| Formula | Symmetry | System | experiment | Functional | Result |
|---|---|---|---|---|---|
| CsAu2Tl | Fm-3m | - | - | r2SCAN | D_calc 9.67 g/cm^3; decomposition energy (negative if stable) 262 meV/atom; cohesive energy of the solid 2.41 eV atom⁻¹; N(E_F) 0.01 per eV per atom |
| Bi1 Si1 Te3 | R-3, rhombohedral | - | band gap = 0.25 eV (infrared absorption edge) | HSE06 | calculated E_g (direct) 1.29 eV |
| MnCoP | Pnma | - | - | r2SCAN | D_calc 7.10 g/cm^3; cohesive energy of the solid 4.42 eV atom⁻¹; N(E_F) 0.29 per eV per atom |
| B2 K1 O6 Sb1 | Cc, monoclinic | - | volume = 12.15 Å³/atom (293 K, diffraction) | PBEsol, at 300 K with vibrations | vibrationally corrected PBEsol equilibrium volume at room temperature 12.64 Å^3/atom |
| Cr1 S3 V1 | P6322, hexagonal | - | - | a test of r2SCAN's magnetic order (no splitting calculated) | average altermagnetic spin splitting (HSE06) 0.000 eV |
| Ag1 Cl6 Cs2 Na1 | Fm-3m, cubic | - | - | HSE06 | maximum local moment m_max 0.64 μB; spontaneous magnetization 0.00 T; energy gain of the FM state over the most stable alternative spin configuration -23 meV per magnetic atom |
| Cs1 Ga1 S3 | P21/c, monoclinic | - | band gap = 2.78 eV (powder, optical absorption edge) | HSE06 | calculated E_g (direct) 3.72 eV |
| α-NaMnO2 | C2/m | - | - | PBEsol | magnetization M 0.0 μ_B/atom |
| Ca1 F7 Hf1 Tl1 | Cmcm, orthorhombic | - | - | r2SCAN0 | formation energy -3.8 eV atom⁻¹ |
| Ni2 Sc3 Si3 | Cmcm, orthorhombic | - | - | PBE | modulus of elasticity in shear 74 GPa; elastic modulus 186 GPa |
| Br7 Mn2 W1 | C2/m, monoclinic | - | - | r2SCAN+U+rVV10 | magnetization M 1.3 μ_B/atom |
| Cd3B2O4F4 | C2 | - | - | r2SCAN+rVV10 | D_calc 5.44 g/cm^3; decomposition energy (negative if stable) 51 meV/atom; cohesive energy of the solid 4.78 eV atom⁻¹ |
| Bi4 Gd1 Ti3 | Fmmm, orthorhombic | - | - | r2SCAN | atomic volume 24 Å^3/atom |
| CrMoCl4F2 | P4/m | - | - | PBE+U | D_calc 3.09 g/cm^3 |
| Cs1 F4 Fe1 | I41/a, tetragonal | - | - | HSE06 | E_g (HSE06) 5.89 eV |
| A15 Mo3Al | Pm-3n | - | density = 8.619 g/cm³ (X-ray) | r2SCAN | D_calc 8.64 g/cm^3; decomposition energy (negative if stable) -130 meV/atom; cohesive energy of the solid 5.38 eV atom⁻¹; N(E_F) 0.43 per eV per atom |
| As1 Be1 Ga1 Te1 | P-421m, tetragonal | - | - | HSE06 | calculated E_g (direct) 1.97 eV |
| Co1 Mn1 N3 P1 | P21, monoclinic | - | - | r2SCAN+rVV10 | atomic volume 10 Å^3/atom |
| Ir1 Pa1 Sn1 | F-43m, cubic | - | - | r2SCAN+rVV10 | formation energy -0.7 eV atom⁻¹ |
| elpasolite Rb2KGaF6 | Fm-3m, cubic | - | - | HSE06 | magnetization M 0.0 μ_B/atom |
| Cu2 S4 Sn1 Zn1 | Pm, monoclinic | - | - | HSE06 | calculated E_g (direct) 0.42 eV |
| Co1 Li2 O4 Rh1 | Imma, orthorhombic | element: Li | - | r2SCAN+U | calculated band gap after complete Li removal 0.00 eV |
| ordered CsIn0.5Ga0.5H2 | Pmma, orthorhombic | - | - | r2SCAN | formation energy -0.3 eV atom⁻¹ |
| Li4 N2 Zn1 | R-3m, rhombohedral | - | - | HSE06 | atomic volume 10 Å^3/atom |
| Ca6 Li2 N9 | P-3m1, trigonal | - | - | PBE | formation energy -0.6 eV atom⁻¹ |
| Mn1 O4 Sn1 | I41md, tetragonal | - | - | r2SCAN+rVV10 | formation energy -1.9 eV atom⁻¹ |
| MnSeI | C2/m | - | - | r2SCAN+rVV10 | D_calc 5.31 g/cm^3; decomposition energy (negative if stable) 103 meV/atom; cohesive energy of the solid 3.18 eV atom⁻¹; N(E_F) 0.38 per eV per atom |
| Co2 Hf3 Ru1 Sn3 | P-62m, hexagonal | - | - | r2SCAN | modulus of elasticity in shear 76 GPa; elastic modulus 196 GPa |
| Ni2 P1 Pd1 | Cmcm, orthorhombic | - | - | r2SCAN | modulus of elasticity in shear 68 GPa; elastic modulus 183 GPa |
| La2 Mn1 O6 Pb1 | R3, rhombohedral | - | - | r2SCAN+U | formation energy -2.6 eV atom⁻¹ |
| Bi3CoRu3O13 | Cm | - | - | r2SCAN | calculated band gap 0.0 eV |
| F6 Mn2 Ni1 | P42/mnm, tetragonal | - | - | r2SCAN | D_calc 4.24 g/cm^3; cohesive energy of the solid 4.50 eV atom⁻¹ |